{"formula": "rock salt vanadium carbide", "sg": "Fm3̄m", "xc": "PBEsol", "volume per atom [Å3/atom]": 9, "lab value": "volume 9.14 Å³/atom (diffraction)"}
{"formula": "orthorhombic tin carbide Sn₁₅C", "sg": "Amm2", "xc": "PBE", "DOS within ~0.4 eV of EF [states/eV per atom]": 0.194}
{"formula": "hexagonal Cr₂CN", "sg": "P6̄m2", "case": "-4.5% strain applied along the [0001] axis", "xc": "PBE", "volume per atom [Å3/atom]": 8}
{"formula": "hexagonal cadmium indium gallium oxide Cd₂InGaO₅", "sg": "P6₃/mmc", "xc": "PBE", "remark": "doubtful: the gap is so narrow that the bands may be inverted", "electron effective mass m* [m_e]": 0.10}
{"formula": "clausthalite (lead selenide)", "xc": "PET-MAD-S 1.6 (machine-learned potential)", "bulk elastic modulus [GPa]": 47, "lab value": "bulk modulus 50 GPa"}
{"formula": "orthorhombic OsPSb", "sg": "Pmn2₁", "xc": "PBE", "electron effective mass m* [m_e]": 0.65}
{"formula": "orthorhombic tantalum niobium nitride TaNb₃N₄", "sg": "Pmm2", "xc": "AM05", "theoretical VBM–CBM gap [eV]": 0.4}
{"formula": "monoclinic Y₂C₂N₄O", "sg": "C2/c", "xc": "mBJ", "electron effective mass m* [m_e]": 1.79}